First-principles data

hexagonal Sn$_{4}$N$_{2}$TeSe (P$\bar{6}$m2) by PBEsol → energy of formation 0.21 eV per atom
orthorhombic KMn$_{2}$H$_{7}$ (Cmmm) by HSE06 → computed band gap 0.00 eV
C20H14N4 (P-1), at 6 GPa by r2SCAN+D3(BJ) → volume 7.7 Å³ per atom [measured: C20H14N4 (P-1) at ambient pressure: volume = 10.10 Å³/atom (150 K, diffraction)]
tetragonal Ca$_{2}$TcO$_{4}$ (I4/mmm) by RPA@r2SCAN → energy of formation -2.44 eV per atom
rhombohedral TiVMo$_{2}$O$_{6}$ (R3) by r2SCAN → density of states within about 0.2 eV of the Fermi level 0.314 states/eV per atom
tetragonal Bi$_{2}$VAlO$_{6}$ (P4/mmm) by SevenNet-0 (machine-learned potential) → lowest optical phonon at the zone centre (negative if imaginary) -247.9 cm⁻¹
trigonal V$_{2}$Pt$_{2}$Se$_{7}$Te (P3m1), no spin by r2SCAN → density of states within about 0.4 eV of the Fermi level 0.502 states/eV per atom
Cs3FeO4 (I4/mmm) by TM → largest spin moment on one atom 2.984 μB
In4BAs3Sb2 (R3m), +1% biaxial strain in the (11-20) plane by PET-OMat-S (machine-learned potential) → energy relative to the unstrained cell 1.698 meV/atom, mean in-plane stress, positive in tension 0.939 GPa
LiLa2FeO6 (R-3), +1.5% uniaxial strain along [0001] by HSE06 (remark: not the ground state) → lattice constant a 5.426 Å, lattice constant c 13.25 Å, density 6.439 g/cm³, mean distance to the nearest neighbour 1.975 Å, shortest distance from O to its first shell of neighbours 1.833 Å, longest distance from O to its first shell of neighbours 2.039 Å
trigonal Ti$_{2}$TaV$_{3}$C$_{4}$ (P$\bar{3}$m1), at 8 GPa by r2SCAN+rVV10 → net moment 0.23 μB per atom
Fe5CoPd2Ni2 (P4/mmm), +2% biaxial strain in the (001) plane by HSE06 (remark: doubtful: it relaxed to a cell whose proportions differ from the given one's by over 8%) → computed band gap 0.00 eV
cubic TiCoCu$_{4}$ (F$\bar{4}$3m), on the lattice of ZrCoCu4 by MS1 → density of states within about 0.2 eV of the Fermi level 0.663 states/eV per atom, spin polarisation near the Fermi level -15.00 %, largest spin moment on one atom 1.840 μB
α-NiMoO$_{4}$ by r2SCAN+rVV10 → largest spin moment on one atom 1.654 μB [measured: ordered moment = 1.45 μB (for Ni, 1.5 K, neutron powder diffraction)]
tetragonal CrRu$_{4}$ (I4/m) by LDA → density of states within about 0.2 eV of the Fermi level 1.230 states/eV per atom
PbGe3 (P-4m2) by HSE06 → computed band gap 0.00 eV
rhombohedral CdHg$_{2}$Zn$_{2}$Se$_{5}$ (R3m) by MACE-MPA-0+D3(BJ) (machine-learned potential) → lowest optical phonon at the zone centre (negative if imaginary) 12.99 cm⁻¹
Mn3Pt4Ni (Cmmm), +3.6% uniaxial strain along [100], other dimensions held by PBEsol → density of states within about 0.4 eV of the Fermi level 0.894 states/eV per atom, largest spin moment on one atom 3.566 μB, uniaxial stress, positive in tension 9.786 GPa
Y5S7 (C2/m) by MACE-MPA-0 (machine-learned potential) → energy of formation -2.09 eV per atom
Sr2CaI6 (C2/m) by HSE06+D3 → computed smallest direct gap 4.891 eV
monoclinic La$_{2}$YLi$_{3}$O$_{6}$ (C2/m) by PBEsol → energy of formation -2.83 eV per atom
orthorhombic LiZr$_{4}$In (Cmmm) by HSE06 → lowest optical phonon at the zone centre (negative if imaginary) 83.07 cm⁻¹
orthorhombic TaW$_{3}$ (Immm), -3% biaxial strain in the (100) plane by EAM (force field) → volume 15.8 Å³ per atom
TiBi2ScO6 (R3) by PBEsol → lowest optical phonon at the zone centre (negative if imaginary) 78.66 cm⁻¹
TiFe2Cd (P4/mmm) by r2SCAN (remark: doubtful) → elastic constant C12 93.22 GPa, elastic constant C13 76.16 GPa, elastic constant C33 147.9 GPa, elastic constant C44 64.61 GPa, largest spin moment on one atom 2.723 μB, Poisson's ratio (Hill average) 0.287
Ne (Fm-3m) by DD-r2SCANH → computed band gap 22.73 eV [measured: Ne (Fm-3m): band gap = 21.58 eV (at an unstated temperature, by optical transmission, on a film)]
orthorhombic BaTiAs$_{2}$ (Cmcm) by HSE06 → computed band gap 0.00 eV
trigonal Ba$_{2}$SrSb$_{2}$ (P$\bar{3}$m1) by LDA → energy of formation -1.03 eV per atom
RbCo3O6 (C2/m) by BEEF-vdW → computed band gap 0.00 eV
C6H10Se6 (C2), at 6 GPa by TASK → computed smallest direct gap 1.274 eV
SnInSbTe4, sheet by HSEsol → computed smallest direct gap 0.996 eV
Nb$_{2}$AlC MAX phase (P6$_{3}$/mmc), +3.6% uniaxial strain along [11-20] by PBEsol → density of states within about 0.2 eV of the Fermi level 0.411 states/eV per atom, energy relative to the unstrained cell 14.38 meV/atom, uniaxial stress, positive in tension 8.913 GPa